Computed values

DFT (PBE) gives In2Ga3BSb6 (No. 156) a volume of 30.5 Å³ per atom.
PET-OMat-S (machine-learned potential) gives Sc2InN3 (No. 12) a volume of 12.0 Å³ per atom.
PBE+D3(BJ) predicts that ZrSnSe4 (No. 164) has a volume of 25.0 Å³ per atom.
PET-OMAD-S (machine-learned potential) gives Cd2HgSTe2 (Imm2) a volume of 31.0 Å³ per atom.
DFT (PBEsol) gives InN ((11-20) biaxial strain, ε = -0.5%) a volume of 15.4 Å³ per atom. Measurements on unstrained InN (P63mc) find a volume of 15.39 Å³/atom (diffraction).
SevenNet-0+D3(BJ) (machine-learned potential) predicts that Cs2CdSe2O6 (No. 166) has a volume of 18.9 Å³ per atom. As measured, it has a volume of 18.52 Å³/atom (298 K, diffraction).
DFT (PBEsol) gives CdTe (No. 194) a volume of 27.4 Å³ per atom. Experimentally, CdTe (F-43m) has a volume of 34.01 Å³/atom (diffraction).
DFT (PBE) gives SiS2 (P6222) a volume of 26.9 Å³ per atom. In the lab, SiS2 (I-42d) shows a volume of 21.34 Å³/atom (diffraction).
PBEsol+SOC gives ThBi (No. 221) a volume of 29.2 Å³ per atom.
CHGNet 0.3.0 (machine-learned potential) predicts that NaLiBa2As2 (No. 189) ((10-10) biaxial strain, ε = +1.5%) has a volume of 29.4 Å³ per atom.
PET-MAD-S 1.6 (machine-learned potential) predicts that cubic perovskite PbZrO3 has a volume of 14.4 Å³ per atom. Experimentally, PbZrO3 (Pbam) has a volume of 14.25 Å³/atom (300 K, diffraction).
DFT (PBEsol) predicts that La2PtSiO6 (R-3) has a volume of 12.0 Å³ per atom.
rev-vdW-DF2 gives TiNbVSi6 (P2) a volume of 13.9 Å³ per atom.
DFT (PBEsol) predicts that Pb6Cd2S3Se5 (Pm) has a volume of 25.8 Å³ per atom.
MACE-MPA-0 (machine-learned potential) gives Ba2ZrTiO6 (No. 123) a volume of 14.2 Å³ per atom.
rev-vdW-DF2 gives CdSMoO6 (P-421m) a volume of 13.3 Å³ per atom.
DFT-LDA predicts that TlPbI3 (Pm-3m) has a volume of 45.9 Å³ per atom. Measurements on TlPbI3 (Cmcm) find a volume of 40.81 Å³/atom (diffraction).
r2SCAN meta-GGA predicts that Si3CSn2 (No. 156) ((0001) biaxial strain, ε = +4.5%) has a volume of 22.5 Å³ per atom.
DFT (PBE) gives LaBiAl2O6 (No. 164) a volume of 13.5 Å³ per atom.
PET-MAD-S 1.6+D3(BJ) (machine-learned potential) predicts that MgZnO2 (R3m) (at 4 GPa) has a volume of 11.4 Å³ per atom.
DFT-LDA predicts that SnGeSe4 (No. 164) (+1.2% strain applied along the [0001] axis) has a volume of 23.1 Å³ per atom.
DFT-LDA gives ZrSnO4 (No. 164) a volume of 13.2 Å³ per atom.
DFT-LDA predicts that Ga2PN (No. 115) (ordered variant in P222) has a volume of 15.2 Å³ per atom.
SevenNet-l3i5 (machine-learned potential) gives NbTaAg2 (No. 44) (at 3 GPa) a volume of 17.9 Å³ per atom.
SevenNet-0 (machine-learned potential) predicts that CrFeRh2 (I4/mmm) has a volume of 13.2 Å³ per atom.
SevenNet-l3i5 (machine-learned potential) gives In4SbAs3 (P3m1) (-0.8% biaxial strain in the (0001) plane) a volume of 31.0 Å³ per atom.
DFT (PBEsol) gives Zr2TiVSi8 (No. 3) a volume of 14.7 Å³ per atom.
MACE-MPA-0+D3(BJ) (machine-learned potential) gives Na2ClBr (No. 166) ((10-10) biaxial strain, ε = -1%) a volume of 23.4 Å³ per atom.
PET-OMat-S (machine-learned potential) gives Cd2SnGeO6 (No. 146) a volume of 11.9 Å³ per atom.
PBE+D3 gives Cs2NaBiI6 (No. 123) (P4/mmm-ordered, unlike-pair fraction 33%) a volume of 48.1 Å³ per atom.
PET-OMat-S (machine-learned potential) gives InGa5P6 (No. 8) a volume of 21.8 Å³ per atom.
PW91 gives t-HfO2 a volume of 11.3 Å³ per atom. Measurements on HfO2 (P21/c) find a volume of 11.53 Å³/atom (diffraction).